MS2 run on ordered In0.5Al0.5P (P3m1, trigonal) finished: harmonic average of the effective mass of holes over crystal directions = 0.336 m_0
DFT-PBE run on Sr2SiCO6 (R32) (remark: without LO-TO splitting) finished: highest optical phonon frequency at Γ = 1349 1/cm
DFT (LDA) run on PbCdF4 (P4/mmm, tetragonal) finished: volume = 14.3 Å³/atom
DFT (r2SCAN) run on ordered InTe0.25Se0.5S0.25 (Cm, monoclinic) finished: computed E_gap = 0.56 eV
PBE+D3(BJ) run on AuSbPI (Pmc21, orthorhombic) finished: a-axis lattice constant = 4.136 angstrom, lattice constant b = 5.153 angstrom, unit-cell edge length c = 9.139 angstrom, crystallographic density D_x = 8.125 g/cm³, mean nearest-neighbour (NN) spacing = 2.661 angstrom, shortest bond length from Au to its first coordination sphere = 2.493 angstrom
DFT (r2SCAN) run on ordered Sn0.2Si0.8C (R3m, rhombohedral), external pressure of 6 GPa finished: volume = 11.1 Å³/atom
DFT (LDA) run on Sr2SnNbO6 (P4/mmm, tetragonal), external pressure of 9 GPa finished: density of states within about 0.2 eV of the Fermi energy = 0.314 states/eV per atom
DFT (r2SCAN) run on SrPbGe2O6 (P4/mmm, tetragonal), +2.25% uniaxial strain parallel to [001] finished: strain energy per atom = 4.138 meV per atom, uniaxial stress (+ tensile, − compressive) = 5.290 GPa
hybrid DFT (HSE06) run on InLi3O2 (Cmme, orthorhombic) finished: computed E_gap = 0.00 eV
DFT-PBEsol run on SrAl2HfO6 (R32, rhombohedral), at the lattice parameters of BaAl2HfO6 (remark: doubtful) finished: harmonic average of the effective mass of holes over crystal directions = 1.939 m_0
DFT-PBEsol run on Cs2MgH2F2 (I4/mmm, tetragonal), +3% axial strain along [001] at fixed cross-section finished: strain energy per atom = 0.972 meV per atom, uniaxial stress (+ tensile, − compressive) = 0.763 GPa
RPBE run on MoReS4, 2D slab finished: density of states within about 0.2 eV of the Fermi energy = 0.595 states/eV per atom
SevenNet-0 (machine-learned potential) run on SrPbHf2O6 (P4/mmm, tetragonal) finished: shear modulus (VRH average) = 87.37 GPa, E_VRH = 223.2 GPa, single-crystal elastic constant C11 = 323.9 GPa, single-crystal elastic constant C12 = 89.49 GPa, single-crystal elastic constant C13 = 88.98 GPa, single-crystal elastic constant C33 = 322.8 GPa
DFT-PBEsol run on Mo2WO9 (P-3m1, trigonal), external pressure of 7.5 GPa finished: volume = 13.2 Å³/atom
PET-OMat-S (machine-learned potential) run on RuNiAg2 (P4/mmm, tetragonal) finished: single-crystal elastic constant C44 = 63.63 GPa, Poisson's ratio (Hill) = 0.363, polycrystalline longitudinal sound velocity = 4.221 km/s, v_t (polycrystal) = 1.956 km/s, Debye temperature (elastic) = 266.2 K
DFT (r2SCAN) run on NbMoPt2 (Pmm2, orthorhombic) finished: density of states within about 0.2 eV of the Fermi energy = 0.482 states/eV per atom, avg. Fermi velocity v_F = 5.494 10⁵ m/s
GLLB-SC run on cubic double perovskite Sr2GaSbO6 finished: effective mass of electrons = 0.25 m_0
DFT-PBE run on ordered InGa0.5Al0.5O3 (R3, rhombohedral), external pressure of 2.5 GPa finished: computed E_g^dir = 2.096 eV
DFT-PBEsol run on YGaP2 (P3m1, trigonal) (remark: doubtful: the cell is unstable against strain in DFT) finished: single-crystal elastic constant C11 = 83.30 GPa, single-crystal elastic constant C12 = 38.53 GPa, single-crystal elastic constant C13 = 48.12 GPa, single-crystal elastic constant C33 = 117.0 GPa, single-crystal elastic constant C44 = -12.02 GPa
DFT-PBE run on ordered ZnGe0.5Si0.5N2 (P21, monoclinic), -1% uniaxial strain parallel to [100] finished: a-axis lattice constant = 5.344 angstrom, lattice constant b = 5.159 angstrom, unit-cell edge length c = 6.429 angstrom, crystallographic density D_x = 5.387 g/cm³, mean nearest-neighbour (NN) spacing = 1.854 angstrom, shortest bond length from Ge to its first coordination sphere = 1.858 angstrom
ADP (force field) run on niobium (Im-3m, cubic), external pressure of 10 GPa finished: volume = 16.9 Å³/atom [measured: Nb (Im-3m) at ambient pressure: volume 17.98 Å³/atom (diffraction)]
DFT-PBE run on Ba3SnTi2O9 (P4/mmm, tetragonal), -1% biaxial strain parallel to (100) finished: unit-cell edge length c = 12.06 angstrom, crystallographic density D_x = 6.393 g/cm³, mean nearest-neighbour (NN) spacing = 2.165 angstrom, shortest bond length from Sn to its first coordination sphere = 2.019 angstrom, longest center-to-vertex distance in the Sn coordination polyhedron = 2.109 angstrom, ε_zz (z normal to the (100) plane) = 0.724 %
DFT (r2SCAN) run on CuAl7 (C2/m, monoclinic), -1.2% biaxial strain parallel to (001) finished: density of states within about 0.2 eV of the Fermi energy = 0.346 states/eV per atom, strain energy per atom = 2.593 meV per atom, mean in-plane stress (negative in compression) = -2.377 GPa
revPBE run on ordered Ba0.5Sr0.5ZrO3 (Imm2, orthorhombic) finished: effective mass of electrons = 0.68 m_0